Computed values

Compound, Symmetry, System, experiment, Method, Remark, Result
NbSnS₂Se₂, "P3m1, No. 156", "(0001) biaxial strain, ε = +1.6%", -, rev-vdW-DF2, -, DOS within ~0.2 eV of EF 0.456 states/eV per atom; total energy per atom referenced to zero strain 5.204 meV atom⁻¹; average of the two in-plane principal stresses (tension taken as positive) 2.258 GPa
Mg₄MnO₅, "I4/mmm, No. 139", -, -, PBEsol, -, DOS within ~0.2 eV of EF 0.054 states/eV per atom; spin polarization around the Fermi energy 11.44 %; largest atomic spin magnetic moment 4.226 μ_B
ordered MgSi₀.₅Ge₀.₅O₃, "R3, No. 146", -, -, LDA, without LO-TO splitting, top zone-centre optical mode 748 cm⁻¹
ordered Ba₀.₅Ca₀.₅TiO₃, "P4/mmm, No. 123", "ε_[100] = +2.25%, uniaxial", -, r2SCAN, -, calculated lowest direct bandgap 2.433 eV
ordered Al₀.₅Ga₁.₅NP, "P3m1, No. 156", -, -, PBEsol, -, D(EF) 0.106 states/eV per atom
Ti₂CS₂, "I4/mmm, No. 139", -, -, HSE06, -, calculated band-gap energy 0.00 eV
ferrite (iron), -, -, "shear modulus 82 GPa (α, 293 K), Young's modulus 211 GPa (ferrite (bcc), 293 K, dynamic technique), C11 226 GPa (α, 298 K), C12 136 GPa (bcc, single crystal, 298 K), C44 117.8 GPa (single crystal, 300 K), Poisson's ratio 0.29 (α, 298 K)", MEAM (force field), -, arithmetic mean of the Voigt and Reuss shear moduli 86.21 GPa; Hill-averaged Young's modulus 221.9 GPa; c11 242.4 GPa; c12 139.0 GPa; c44 121.5 GPa; Poisson's ratio νH in the Hill approximation 0.287
GeC2O6, C222, -, -, HSE06, -, calculated band-gap energy 6.52 eV
Pb2ZrSnO6, Fm-3m, at 7.5 GPa, -, TPSS, -, calculated band-gap energy 2.58 eV
nickeline (NiAs), P63/mmc, at 10 GPa, "NiAs (niccolite, P63/mmc) at ambient pressure: band gap 0 eV (metallic, no gap)", r2SCAN, -, calculated band-gap energy 0.00 eV
δ-gallium selenide, -, "(0001) biaxial strain, ε = -1.2%", "unstrained GaSe (phase not stated): electronic permittivity 7 (single crystal, optical dielectric constant), refractive index 2.94 (at 589 nm)", PBE+D3(BJ), doubtful, mean high-frequency relative permittivity 7.818; directionally averaged long-wavelength refractive index 2.796
BaCaHf2O6, P4/mmm, -, -, PBEsol, doubtful, hole conductivity effective mass (directional harmonic mean) 1.207 m_e
CrTaO₄ (chromium tantalate), "Pmn2₁, No. 31", "AFM, alternating (001) planes", -, r2SCAN, doubtful: it includes the strain energy of another functional's geometry, total energy with respect to the ferromagnetically initialized calculation 4.19 meV per Cr atom
AlB2-type lutetium diboride, -, "(0001) biaxial strain, ε = -1.5%", -, AM05, -, DOS within ~0.2 eV of EF 0.304 states/eV per atom; mean magnitude of the group velocity on the Fermi surface 6.881 10⁵ m/s
Cs2YAsSe, P-6m2, -1% biaxial strain in the (0001) plane, -, LDA, -, atomic volume 38.9 A^3/atom
RhCuAl₂, "P4/mmm, No. 123", -, -, r2SCAN, -, volumetric mass density 6.991 g cm⁻³; mean nearest-neighbour distance 2.570 Å; lattice parameter a 2.967 Å; length of lattice vector c 5.946 Å; ⟨d⟩ from the Cu site to its 8 NNs 2.568 Å
CuTi, "Pm3̄m, No. 221", keeping the CuZr lattice, -, PBE, -, net magnetization 0.48 μB per atom
VSnSe₄, "P3̄m1, No. 164", "+2.4% shear, axes [11̄00] and [0001]", -, PBE+D3(BJ), -, DOS within ~0.2 eV of EF 0.441 states/eV per atom; spin polarization around the Fermi energy 69.71 %; largest atomic spin magnetic moment 1.330 μ_B; total energy per atom referenced to zero strain 0.464 meV atom⁻¹; stress in shear 0.265 GPa
ZrSi₂O₆, "C222, No. 21", -, -, PBEsol, -, volumetric mass density 2.619 g cm⁻³; mean nearest-neighbour distance 1.659 Å; lattice parameter a 5.186 Å; b-axis length 9.908 Å; length of lattice vector c 6.006 Å; ⟨d⟩ from the Zr site to its 4 NNs 1.946 Å
Ge₂Ga₂Se₅, "P3̄m1, No. 164", under an applied pressure of 2 GPa, -, rev-vdW-DF2, -, DOS within ~0.2 eV of EF 0.183 states/eV per atom
Cs2AgF4, I4/mmm, -, "a = 4.581, c = 14.192 Å (K2NiF4 type)", PBE, -, lattice parameter a 4.540 Å; length of lattice vector c 14.82 Å; volumetric mass density 4.891 g cm⁻³; mean nearest-neighbour distance 2.470 Å
R8 silicon, "R3̄, No. 148", "(0001) biaxial strain, ε = -0.5%", unstrained Si (Fd-3m): volume 20.02 Å³/atom (diffraction), spline MEAM (force field), doubtful: this method may have relaxed the cell to another structure than the given one, atomic volume 17.1 A^3/atom
InTlTeSe, "Ima2, No. 46", -, -, r2SCAN, -, E_form -0.57 eV/atom
MnFeNi2, P4/mmm, -, -, MACE-MPA-0 (machine-learned potential), -, E_form -0.06 eV/atom
ordered ZnS₀.₅Te₀.₅, "R3m, No. 160", "(0001) biaxial strain, ε = +1.6%", -, PBE, -, average electron effective mass 0.13 m_e
ordered In₀.₅Ga₀.₂₅Al₀.₂₅As, "Cm, No. 8", "+4.5% shear, axes [100] and [010]", -, HSEsol, "doubtful: the step to a band edge, which was taken from another method's bands, may not hold here", calculated band-gap energy 0.56 eV
Cs₄Au₆S₅, "P31m, No. 157", "ε_[0001] = +1%, uniaxial", -, PBE, -, calculated band-gap energy 2.27 eV
SeCl₄ (selenium tetrachloride), "P2₁2₁2₁, No. 19", -, -, TASK, doubtful, hole conductivity effective mass (directional harmonic mean) 1.877 m_e
BiScH₆, "Fm3̄m, No. 225", -, -, PBEsol, -, volumetric mass density 3.248 g cm⁻³; mean nearest-neighbour distance 1.983 Å; lattice parameter a 8.101 Å; ⟨d⟩ from the Sc site to its 6 NNs 1.969 Å
ordered InSe₀.₅S₀.₅, -, 2D sheet, -, r2SCAN+D3(BJ), doubtful, IP 6.38 eV
ordered SrZr₀.₅Ti₀.₅O₃, "P4/mmm, No. 123", -, -, PBEsol, without LO-TO splitting, top zone-centre optical mode 816 cm⁻¹
In₃SbP₂, "I4̄m2, No. 119", "(110) biaxial strain, ε = -1.5%", "In3SbP2 (alloy, F-43m): highest zone-centre phonon 295 cm⁻¹ (film, room-temperature Raman scattering)", PET-OMat-S (machine-learned potential), without LO-TO splitting, top zone-centre optical mode 287 cm⁻¹